r²SCAN+D3(BJ) gives As₃GaIn₂(112̄0) surface (P3m1) (8.6 Å thin film) a conduction band minimum below the vacuum level of 4.03 eV. MACE-MPA-0 (machine-learned potential) gives Pb₆S₅Se (P3̄m1) a K0 of 49 GPa. revPBE+D3(BJ) gives hexagonal GaN (remark: doubtful: it includes the strain energy of another functional's geometry) a formation enthalpy of -0.57 eV atom⁻¹. In the lab, it shows a formation enthalpy of -100 kJ/mol, or -0.54 eV/atom. SevenNet-0 (machine-learned potential) predicts that BaSrNb2O6 (P4/mmm) has a formation enthalpy of -2.80 eV atom⁻¹. MACE-MPA-0 (machine-learned potential) gives a neutral Au monovacancy (V_Au) in Au₃Sc (P6₃/mmc) (Au-rich environment, 24 atoms per supercell) a defect formation energy of 0.96 eV. PBEsol gives a substitutional Bi impurity at the Mn site (Bi_Mn) in MnO₄Rh₂ (I4₁/amd) (1 out of 4) (remark: doubtful: the moment doesn't fit the electron count, so bands are partly filled on this k-mesh) a M_tot per cell of 5.042 μB and a max. atomic spin moment ms of 4.199 μB. rSCAN gives Cr₂O₆V(001) surface (P4₂/mnm) (4.3 Å thin film) (remark: doubtful: it includes the strain energy of another functional's geometry) a γ_surf of 2.23 J/m². PET-MAD-S 1.6 (machine-learned potential) gives LiSbZn (F4̄3m) a polycrystalline longitudinal elastic wave velocity vl of 4.065 km s⁻¹, a shear sound speed (polycrystalline) of 2.445 km s⁻¹ and a Debye temperature (elastic) of 291.1 K. r²SCAN predicts that fcc H₂Sc(110) surface (8.4 Å thin film) has a work function Φ of 2.08 eV. PBE predicts that the (10-11) surface of ilmenite-type NaNbO3 (R-3) (8.9 Å film) (remark: doubtful: it includes the strain energy of another functional's geometry) has a γ_surf of 0.67 J/m². PET-MAD-S 1.6 (machine-learned potential) predicts that Cd₃SSe₂ (P3̄m1) has a formation enthalpy of -0.68 eV atom⁻¹. PBEsol+U gives a neutral O monovacancy (V_O) (2-fold site) in tetragonal BaO₃Ti (supercell of 40 atoms) a M_tot per cell of 2 μB and a max. atomic spin moment ms of 0.360 μB.